Calculated properties

compound & symmetry & case & functional & remark & result & experiment \\
\hline
In3Zr9N10 & R-3m & - & r2SCAN & - & ΔE$_f$ -1.61 eV/atom & - \\
YSc22MoSe24S24 & P1 & (010) surface & r2SCAN & - & specific surface energy 0.31 J m-2 & - \\
Li$_{17}$Zr$_9$N$_{17}$ & P3m1, no. 156 & - & r2SCANh & - & calculated band gap including spin-orbit coupling 1.62 eV; density ρ 4.32 g/cm³; energy above the convex hull of competing phases 42 meV/atom & - \\
H$_2$BPO$_5$ & P1, no. 1 & - & HSE06 & - & calculated bandgap 8.66 eV & - \\
alpha-quartz germania & - & - & r2SCAN & - & density ρ 4.25 g/cm³; energy above the convex hull of competing phases 58 meV/atom; cohesive energy of the solid 4.95 eV/atom & density 4.25 g/cm³ (hexagonal, 298 K), cohesive energy 4.9094 eV per atom (hexagonal, 0 K) \\
Ac$_2$Si$_2$S$_7$ & P2$_1$/c, no. 14 & - & r2SCAN & - & volume 24.1 Å3/atom & - \\
ordered Rb$_{0.5}$K$_{0.5}$Si & I4$_1$/acd, no. 142 & - & r2SCAN & - & volume 32.0 Å3/atom & - \\
Li$_3$FeO$_4$ & I$\bar{4}$3m, no. 217 & element: O & r2SCAN+U & - & surface V_O formation energy 0.95 eV & - \\
PtTe$_3$ & P$\bar{3}$m1, no. 164 & - & r2SCAN+rVV10 & - & density ρ 9.04 g/cm³; cohesive energy of the solid 3.68 eV/atom; electronic density of states at the Fermi level N(E$_F$) 0.248 per eV per atom & - \\
LiHfNiAl & F$\bar{4}$3m, no. 216 & - & r2SCAN & - & density ρ 8.01 g/cm³; cohesive energy of the solid 4.55 eV/atom & - \\
KTiW2Si6N12 & P-62m & - & r2SCAN & - & ΔE$_f$ -1.16 eV/atom & - \\
CaNi & R$\bar{3}$m, no. 166 & - & r2SCAN & - & ΔE$_f$ -0.12 eV/atom & - \\
ordered ErW$_{0.125}$Mo$_{0.875}$O$_3$ & P1, no. 1 & - & r2SCAN+U & - & density ρ 8.81 g/cm³; energy above the convex hull of competing phases 33 meV/atom & - \\
NdNiAl & Pnma, no. 62 & (101) facet & RPBE & - & N adsorption energy (RPBE) -1.05 eV & - \\
Mg3ZnSc8Se16 & P-4m2 & - & r2SCAN+rVV10 & - & density ρ 4.29 g/cm³; energy above the convex hull of competing phases 5 meV/atom; cohesive energy of the solid 4.78 eV/atom & - \\
Cr$_3$Ta$_9$S$_{16}$ & P$\bar{3}$m1, no. 164 & - & r2SCAN & the magnetic order is undecided & maximum local magnetic moment 3.39 μ_B; magnetisation μ$_{0M}$ 0.06 T; abs((N_↑ − N_↓)/(N_↑ + N_↓)) at E$_F$ 11 % & - \\
BaCa$_2$B$_{12}$O$_{21}$ & Pm, no. 6 & - & r2SCAN & - & volume 8.4 Å3/atom & - \\
LiPd$_2$ScSe$_2$ & I$\bar{4}$2d, no. 122 & - & HSE06 & - & calculated bandgap 0.25 eV & - \\
Sc$_4$Ge$_2$AsSe & R$\bar{3}$m, no. 166 & - & r2SCAN & - & modulus of elasticity in shear 31 GPa; modulus of elasticity 83 GPa & - \\
Pb$_8$Bi$_9$Te$_9$ & C2/m, no. 12 & (100) facet & r2SCAN+rVV10 & - & specific surface energy 0.34 J m-2 & - \\
Li4Ag5CuCd4In10S24 & P1 & - & r2SCAN+rVV10 & - & volume 23.5 Å3/atom & - \\
Bi$_3$Ga$_5$O$_{12}$ & Ia$\bar{3}$d, no. 230 & - & r2SCAN+rVV10 & - & volume 12.2 Å3/atom & - \\
LaAl$_2$As$_3$ & Cmc2$_1$, no. 36 & - & r2SCAN & - & ΔE$_f$ -0.85 eV/atom & - \\
Cs2K5SbTe2 & I4/mmm & - & G0W0 with the Bethe-Salpeter equation (from r2SCAN) & - & calculated optical gap E$_{opt}$ from G_0W_0 plus the Bethe-Salpeter equation 2.11 eV; lowest direct excitonic transition energy from G₀W₀ and the Bethe–Salpeter equation 2.11 eV; calculated exciton binding energy included in the optical gap 0.19 eV & - \\
Tl$_4$Cu$_{11}$Sn$_3$O$_{18}$ & C2/m, no. 12 & - & r2SCAN+U+rVV10 & the magnetic order is undecided & net magnetic moment μ 0.08 μ_B/atom & - \\
Li$_4$Ag$_9$Te$_2$ & P$\bar{3}$, no. 147 & (0001) facet & r2SCAN & - & specific surface energy 0.19 J m-2 & - \\
MgAl$_2$O$_4$ (magnesium aluminum oxide) & R$\bar{3}$m, no. 166 & - & r2SCAN & - & ΔE$_f$ -3.10 eV/atom & MgAl2O4 (spinel, Fd-3m): formation enthalpy -2300.3 kJ/mol (298 K, assessed for consistency with phase equilibria) \\
TaNb$_2$AuC$_2$S & R3m, no. 160 & - & r2SCAN & - & volume 14.3 Å3/atom & - \\
LiMnO2 & I41/a & - & r2SCAN+U & - & ΔE$_f$ -2.14 eV/atom & LiMnO2 (Pmmn): formation enthalpy -839.4 kJ/mol (powder, 300 K) \\
K$_2$Nd$_{18}$Te$_{21}$ & P$\bar{3}$, no. 147 & - & r2SCAN+rVV10 & - & B$_0$ 54 GPa & - \\
Ni$_2$IrPt$_5$Si$_8$ & Cm, no. 8 & no spin & r2SCAN & - & volume 14.2 Å3/atom & - \\
KBa$_7$In$_4$Nb$_4$O$_{24}$ & P$\bar{4}$3m, no. 215 & (210) facet & r2SCAN & - & specific surface energy 1.30 J m-2 & - \\